DFT results

CsLaOs4Si4 (P4/mmm) by DFT (PBEsol) -> cell volume per atom 21 Å³ per atom
TiK4SiAs4 (I222) by r2SCAN+rVV10 -> cell volume per atom 29 Å³ per atom
WScNiLiO6 (R3) by HSE06 hybrid DFT -> cell volume per atom 11 Å³ per atom
SnGa2MgNa4O8 (P2/m) by r2SCAN+rVV10 -> cell volume per atom 11 Å³ per atom
HgPd2Zr6 (I4/mmm) by r2SCAN meta-GGA -> cell volume per atom 21 Å³ per atom
CuInMo2O8 (C2/m) by r2SCAN meta-GGA -> cell volume per atom 16 Å³ per atom [lab value: CuInMo2O8 (C2/c): volume = 11.46 Å³/atom (diffraction)]
TiHf2O6 (C2/c) by r2SCAN+U -> cell volume per atom 11 Å³ per atom
AlInNaRbF6 (F-43m) by r2SCAN+rVV10 -> cell volume per atom 14 Å³ per atom
SiSe2 (silicon(IV) selenide) (I-43m) by r2SCAN meta-GGA -> cell volume per atom 33 Å³ per atom [lab value: SiSe2 (Ibam): volume = 28.25 Å³/atom (diffraction)]
C49 TiSi2 (Cmcm) by r2SCAN meta-GGA -> cell volume per atom 14 Å³ per atom [lab value: TiSi2 (Fddd): volume = 14.14 Å³/atom (diffraction)]
Au5In6Se12I (Fmm2) by HSEsol -> cell volume per atom 29 Å³ per atom
CuO2 (Pbca) by HSE06 hybrid DFT -> cell volume per atom 10 Å³ per atom [lab value: CuO2 (Fmmm): volume = 18.93 Å³/atom (diffraction)]